Simulation summary

monoclinic Sc3YO8 (Cm) by HSE06 => theoretical band gap 5.4 eV
orthorhombic magnesium aluminum oxide (Cmcm), uniaxial strain ∥ [001]: -0.5% by r²SCANh => theoretical band gap 7.1 eV
Mo2Cr3Fe (R-3m), at 8 GPa by PBEsol => theoretical band gap 0.0 eV
orthorhombic beryllium telluride (Cmc21) by HSE06 => theoretical band gap 2.9 eV; vs experimental value: BeTe (F-43m): band gap 2.8 eV
tetragonal Al3Ru4Mo (P4/mmm) by HSE06 => theoretical band gap 0.0 eV
soda niter (sodium nitrate) by HSE06 => theoretical band gap 5.2 eV
tetragonal Zn2GeSiN4 (I-42m), -3% uniaxial deformation along [001], cell otherwise fixed by MVS => theoretical band gap 2.7 eV
monoclinic Zn3PbTeSe3 (Pm) by HSE06 => theoretical band gap 1.7 eV
chalcostibite copper antimony disulfide (Pnma) by HSE06 => theoretical band gap 1.6 eV; vs experimental value: band gap 1.5 eV (approximate)
AgAlS2 (P3m1), -1% biaxial strain in the (10-10) plane by r2SCAN => theoretical band gap 2.4 eV; vs experimental value: AgAlS2 (I-42d): band gap 3.19 eV (the energy of the direct band-edge exciton, at 300 K, by thermoreflectance spectroscopy, on a single crystal)
tetragonal Al3P2As (I-4m2), at 2 GPa by SCAN => theoretical band gap 1.8 eV
rhombohedral magnesium cyanamide (R-3m), +1.5% [11-20]/[1-100] shear strain by AM05 => theoretical band gap 3.5 eV